First-principles data

- tetragonal Ga2PSb [I-42d, no. 122]: strained cells' stresses (r²SCAN+rVV10) longitudinal elastic modulus (AMSET input) 131 GPa
- hexagonal InN3Zr4 [P63/mmc, no. 194]: anisotropic Eliashberg theory in r²SCAN Tc (anisotropic Eliashberg, r2SCAN, any SOC correction included) 0.3 K
- LiAgHgI4 [I-4]: r²SCAN+rVV10 bulk elastic modulus 17 GPa
- monoclinic scandium oxyfluoride: Boltzmann equation in the hybrid HSE06 coherence (tunnelling) conductivity normalised to total κL at room temperature (HSE06 + BTE) 8.06 %, anisotropy factor κ_lat(max)/κ_lat(min) at room temperature from the BTE with the HSE06 hybrid functional 1.51, phonon thermal conductivity κph in the direction where it is lowest, from the Boltzmann equation with HSE06 at room temperature 5.81 W/(m·K), average phonon linewidth-to-frequency ratio at room temperature from the Boltzmann transport equation with HSE06 2.10 %, mean phonon thermal conductivity at room temperature from Boltzmann transport with the HSE06 hybrid functional 7.30 W/(m·K), isotropically averaged κph for 20 nm grains at room temperature at the HSE06 level 4.66 W/(m·K)
- orthorhombic AuCs3Sn4 [Pmmn, no. 59]: DFT (r2SCAN) highest principal lattice thermal conductivity (LTC) at room temperature from an r2SCAN phonon BTE calculation 0.61 W/(m·K)
- (110) cubic O7Pt2Tl2 surface [Fd-3m, no. 227]: DFT (r2SCAN) work function 4.8 eV
- zinc-blende GaAs [F-43m]: hybrid DFT (HSE06) theoretical minimum direct energy gap 1.28 eV, volumetric mass density 5.24 g cm⁻³, formation energy with respect to competing phases -451 meV/atom [expt.: band gap = 1.42 eV (298 K, direct), density = 5.3 g/cm³ (zincblende, 300 K)]
- rhombohedral IrMg3O6 [R-3, no. 148]: Meep, on r²SCAN with the gap of HSE06 extinction ratio of the wire grid at 248 nm 2.1 dB, wire-grid transmittance T at λ = 248 nm 67 %
- BaAlO(BO3) [C2/c], no spin: DFT (r2SCAN) formation energy -3.1 eV per atom
- tetragonal AsCuGa2S2 [I-4m2, no. 119]: strained cells' levels (r²SCAN, without spin-orbit coupling) electron DP constant 5.2 eV
- ScMn2Ga5 [I4/mmm]: DFT (r2SCAN) net magnetization 0.0 μB/atom
- BaAu3Cd2 [Pnma], (001) surface: DFT (r2SCAN) work function 3.6 eV
- HfFe2Si2 [Pbcm]: DFT (r2SCAN) bulk elastic modulus 171 GPa
- monoclinic AgGaHg2S2Se2 [Cm, no. 8]: HSEsol theoretical electronic band gap 0.6 eV
- orthorhombic CsHgNdTe3 [Cmcm, no. 63]: r²SCAN+rVV10 average volume per atom 38 Å^3/atom
- Ag2TeS3 [Cc]: DFT (r2SCAN) bulk elastic modulus 29 GPa
- (10-11) rhombohedral Au8Bi3Ca surface [R3m, no. 160]: r²SCAN+rVV10 (remark: perhaps lowered by a distortion) specific surface energy 1.0 J/m²
- monoclinic Ag2HgS2Se2Si [C2, no. 5]: DFT (r2SCAN) net magnetization 0.0 μB/atom
- rhombohedral P2Se6Sn [R3, no. 146]: r²SCAN+rVV10 net magnetization 0.0 μB/atom
- Ca2HfO4 [Pbam]: r²SCAN0 net magnetization 0.0 μB/atom
- (31-1) monoclinic Ba2Li2S5Th surface [C2/m, no. 12]: r²SCAN+rVV10 specific surface energy 0.6 J/m²
- rhombohedral Au4NaSr2 [R-3m, no. 166]: DFT (r2SCAN) formation energy -0.7 eV per atom
- rhombohedral calcium orthoborate [R-3c, no. 167]: r²SCAN, of the electrons alone, at long wavelengths refractive index (RI) 1.736, double refraction 0.114
- FeB-type CuY [Pnma, no. 62]: DFT (r2SCAN) bulk elastic modulus 72 GPa [expt.: CuY (Pm-3m): bulk modulus = 70.1 GPa (single crystal, from measured single-crystal elastic constants)]